First-principles data

At the hybrid DFT (HSE06) level, hcp cadmium metal (P63/mmc) (pressure: 6 GPa) (remark: doubtful: the k-mesh, or the interpolation on it, may be too coarse) shows an average volume per atom of 20.0 Å³/atom. In experiments on Cd (P63/mmc) at ambient pressure, the volume is 21.59 Å³/atom (diffraction).
At the SevenNet-0 (machine-learned potential) level, AlBTe4Zn (I-4) shows an average volume per atom of 29.1 Å³/atom.
According to rVV10, fluorine (Fmmm) (pressure: 2 GPa) has an average volume per atom of 12.0 Å³/atom.
According to DFT (r2SCAN), La3YO8 (lanthanum yttrium oxide) (Cm) has an average volume per atom of 14.8 Å³/atom.
At the MACE-MPA-0 (machine-learned potential) level, AgMg4Zn (Cmmm) shows an average volume per atom of 19.8 Å³/atom.
According to optB88-vdW, the Ca-La-Cd compound CaLaCd2 (Fm-3m) has an average volume per atom of 28.5 Å³/atom.
At the DFT (r2SCAN) level, Zr2Ge (zirconium germanide) (P4/nmm) shows an average volume per atom of 20.2 Å³/atom.
According to DFT (r2SCAN), PdB (Cmcm) has an average volume per atom of 10.4 Å³/atom.
At the BEEF-vdW level, MgZn2O3 (P3m1) shows an average volume per atom of 12.5 Å³/atom.
At the SevenNet-l3i5 (machine-learned potential) level, ordered ZrAgAl0.25Ga0.75 (Imm2) shows an average volume per atom of 18.7 Å³/atom.
At the DFT (r2SCAN) level, KMnS2 (potassium manganese sulfide) (I-4m2) (remark: not the ground state) shows an average volume per atom of 23.2 Å³/atom.
At the DFT (LDA) level, Ta3Ru (Immm) shows an average volume per atom of 16.2 Å³/atom.
At the PET-OMat-S (machine-learned potential) level, MgTiN2 (magnesium titanium nitride) (Pnma) shows an average volume per atom of 11.7 Å³/atom.
At the DFT-PBEsol level, Hf5FeS6 (hafnium iron sulfide) (P-31m) (remark: not the ground state) shows an average volume per atom of 16.2 Å³/atom.
At the r2SCAN+D3(BJ) level, FrKF2 (R-3m) shows an average volume per atom of 23.3 Å³/atom.
According to SevenNet-0 (machine-learned potential), ordered Hg0.2Zn0.8Te (I-4m2) has an average volume per atom of 30.9 Å³/atom.
At the r2SCAN+rVV10 level, GaAl3BP5 (R3m) (-2% biaxial strain in the (0001) plane) shows an average volume per atom of 18.1 Å³/atom.
At the DFT (r2SCAN) level, the Mg-Zr-Li compound Mg2Zr2Li (I4/mmm) shows an average volume per atom of 21.1 Å³/atom.
At the hybrid DFT (HSE06) level, AuSbSe2 (R-3m) shows an average volume per atom of 30.5 Å³/atom.
At the SevenNet-0 (machine-learned potential) level, SrNi2P2 (strontium nickel phosphide) (I4/mmm) shows an average volume per atom of 16.7 Å³/atom.
At the rev-vdW-DF2 level, rhombohedral graphite (carbon) (R-3m) shows an average volume per atom of 8.6 Å³/atom. Measurements on it find a volume of 8.74 Å³/atom (diffraction).
According to PET-MAD-S 1.6 (machine-learned potential), FLuSe (P63/mmc) has an average volume per atom of 17.5 Å³/atom.
At the DFT-PBEsol level, copper(I) nitrate (R-3c) shows an average volume per atom of 9.8 Å³/atom.
At the DFT (r2SCAN) level, CHf2N2Nb (I4mm) shows an average volume per atom of 11.6 Å³/atom.
At the DFT-PBEsol level, ordered Si0.5Sn0.5 (P63mc) ((0001)-plane biaxial strain: +1%) shows an average volume per atom of 27.3 Å³/atom.
At the hybrid DFT (HSE06) level, BaIrGe (barium iridium germanide) (P4/nmm) ((001)-plane biaxial strain: -1.5%) shows an average volume per atom of 28.8 Å³/atom.
At the PET-OMAD-S (machine-learned potential) level, MgCdZn4Te6 (magnesium cadmium zinc telluride) (P3m1) shows an average volume per atom of 29.9 Å³/atom.
According to r2SCAN+rVV10, CdIn2P4Si (I-42m) has an average volume per atom of 23.2 Å³/atom.
At the MACE-MPA-0 (machine-learned potential) level, BaAgSO (Pmmm) shows an average volume per atom of 22.5 Å³/atom.
At the hybrid DFT (HSE06) level, BaPdPbSi2 (I4mm) shows an average volume per atom of 23.1 Å³/atom.
According to hybrid DFT (HSE06), ordered BaSi0.5Ge0.5O3 (P21) has an average volume per atom of 16.7 Å³/atom.
At the DFT (r2SCAN) level, KNa2OPS3 (Cm) shows an average volume per atom of 22.0 Å³/atom.